DFT results

Within DFT-r2SCAN, NaCuS (space group P4/nmm) ((001) biaxial strain, ε∥ = +3%, ε⊥ = 0) is found to have an electron effective mass of 0.16 m_e.
Hf5NbN6 (space group C2/m) was studied in MACE-MPA-0 (machine-learned potential), where its lowest optical phonon at the zone centre (negative if imaginary) equals 75.09 cm⁻¹.
anti-K2NiF4-type Sr4Sb2O (under +6.75% shear between [100] and [001]) was studied in DFT-PBEsol, where its mean distance to the nearest neighbour equals 2.831 Å, its shortest distance from O to its first shell of neighbours equals 2.469 Å and its longest distance from O to its first shell of neighbours equals 2.470 Å.
NbW3Se8 (space group Pmm2) was studied in PBE+D3(BJ), where its formation energy equals -0.62 eV/atom.
Within AM05, an atomically thin sheet of MnBi2S4 (under an in-plane biaxial strain of -0.5%) is found to have an electron affinity of 4.51 eV.
Within DFT-PBEsol, alpha-lead fluoride (space group Pnma) is found to have a static dielectric constant of 38.4. As measured, PbF2 (cubic, Fm-3m) has a static permittivity of 29.3.
Within MACE-MPA-0 (machine-learned potential), PtPd4CoSi3 (space group Pm) is found to have a volume of 14.1 Å³/atom.
Within DFT-PBEsol, magnesium metasilicate (MgSiO3) (space group C2/m) (biaxial ε∥ = +1.5%, (001) plane) is found to have an electron effective mass of 0.42 m_e.
AlBNAs (space group R3m) (biaxial ε∥ = -1.5%, (0001) plane) was studied in DFT-PBEsol, where its energy relative to the unstrained cell equals 7.258 meV/atom and its mean in-plane stress, positive in tension equals -6.293 GPa.
CoNiSi4 (space group R-3m) (biaxial ε∥ = +2%, (10-10) plane) was studied in SCAN, where its density of states within about 0.4 eV of the Fermi level equals 0.196 states/eV per atom.
Within DFT-PBEsol, Ta5TiC6 (space group C2/m) is found to have a formation energy of -0.74 eV/atom.
CuBiOTe (space group P4/nmm) was studied in DFT-PBEsol, where its density of states within about 0.2 eV of the Fermi level equals 0.081 states/eV per atom.
HfZr3Ti2N6 (space group Amm2) was studied in DFT-r2SCAN, where its formation energy equals -1.95 eV/atom.
Within DFT-PBE, Ge2N2O (space group Cmc2_1) (biaxial ε∥ = -0.5%, (001) plane) is found to have a volume of 14.2 Å³/atom. When unstrained Ge2N2O (Cmc21) is measured, the volume is 13.68 Å³/atom (diffraction).
3C-silicon carbide (biaxial ε∥ = -3%, (110) plane) was studied in PBE+D4, where its calculated band gap equals 0.97 eV. Measurements on unstrained SiC (β (cubic, 3C), F-43m) find a band gap of 2.3 eV.
Within DFT-r2SCAN, SrFe2HfO6 (space group R32) is found to have a magnetic moment of 1.00 μB/atom.
Within PET-OMat-S (machine-learned potential), zinc-blende cadmium telluride is found to have a volume of 36.4 Å³/atom. When it is measured, the volume is 34.01 Å³/atom (diffraction).
Within WC, ScAl3O6 (space group Cm) is found to have a calculated smallest direct gap of 4.365 eV.
Within EAM (force field), ordered W0.875Mo0.125 (space group C2/m) (-1.6% [010] uniaxial strain) is found to have an energy relative to the unstrained cell of 5.081 meV/atom and a uniaxial stress, positive in tension of -6.379 GPa.
ordered ScGa0.5Al0.5O3 (space group P-6m2) was studied in DFT (LDA), where its electron effective mass equals 0.58 m_e.
Within DFT (LDA), PtNiTe2 (space group R3m) (biaxial ε∥ = +1.5%, (0001) plane) is found to have a density of states within about 0.2 eV of the Fermi level of 0.556 states/eV per atom, a mean Fermi velocity of 6.401 10⁵ m/s, an energy relative to the unstrained cell of 4.569 meV/atom and a mean in-plane stress, positive in tension of 2.370 GPa.
Y3AlN4 (space group I4/mmm) (Immm order with 50% unlike pairs) was studied in PET-MAD-S 1.6 (machine-learned potential), where its formation energy equals -1.64 eV/atom.
zinc metasilicate (ZnSiO3) (space group C2/m) was studied in MACE-MPA-0 (machine-learned potential), where its shear modulus (Hill average) equals 53.54 GPa, its Young's modulus (Hill average) equals 145.0 GPa, its Poisson's ratio (Hill average) equals 0.354, its longitudinal speed of sound in a polycrystal equals 7.062 km/s, its transverse speed of sound in a polycrystal equals 3.357 km/s and its elastic Debye temperature equals 523.8 K.
Li2AuSb (space group F-43m) (+2.4% uniaxial strain along [111]) was studied in DFT-PBE, where its density of states within about 0.2 eV of the Fermi level equals 0.088 states/eV per atom.
ordered Ag3OCl0.5Br0.5 (space group P4/mmm) was studied in revPBE (remark: doubtful), where its density of states within about 0.2 eV of the Fermi level equals 0.140 states/eV per atom.
HfWN2 (space group P-6m2) was studied in DFT-PBE, where its formation energy equals -0.78 eV/atom.
Within DFT-PBE, rhodium (Rh) (space group P6_3/mmc) (remark: doubtful) is found to have a mean Fermi velocity of 3.996 10⁵ m/s.
CuIn4GaS8 (space group F-43m) (+2% biaxial strain in the (111) plane) was studied in DFT (LDA), where its volume equals 21.0 Å³/atom.
perovskite-type Sc3BIn was studied in DFT-PBEsol, where its density of states within about 0.2 eV of the Fermi level equals 0.939 states/eV per atom.
Within PET-MAD-S 1.6 (machine-learned potential), Au2CuSn3 (space group R-3c) (under 4.5 GPa pressure) is found to have a volume of 20.6 Å³/atom.
Ge5Si (space group P3m1) (biaxial ε∥ = +1.5%, (11-20) plane) was studied in MACE-MPA-0 (machine-learned potential) (remark: without LO-TO splitting), where its highest zone-center phonon equals 332 cm-1.
zinc-blende indium arsenide (-2% [001] uniaxial strain) was studied in DFT-PBEsol, where its energy relative to the unstrained cell equals 1.490 meV/atom and its uniaxial stress, positive in tension equals -0.861 GPa.